Calculated properties

r2SCAN+SOC predicts that the RhCu<sub>5</sub>(10-10) surface in R32 (6.4 Å film) has a WF of 4.53 eV.

Experimentally, Co2Al5 (P63/mmc) has a = 7.656, c = 7.593 Å. r²SCAN gives Co2Al5 in P63/mmc a lattice parameter along the a axis of 7.606 Å and a c-axis length of 7.511 Å.

r2SCAN+SOC predicts that Ga<sub>2</sub>Al<sub>3</sub>PAs<sub>4</sub> in Imm2 has a harmonic mean of the directional hole effective masses of 0.257 m0.

GGA-PBEsol predicts that the neutral Li vacancy in LiRuBi<sub>2</sub>O<sub>6</sub> in P2<sub>1</sub>/c (40-atom cell, from the pure elements) (remark: not the ground state; doubtful) has a defect formation enthalpy ΔH<sub>f</sub> of 3.37 eV.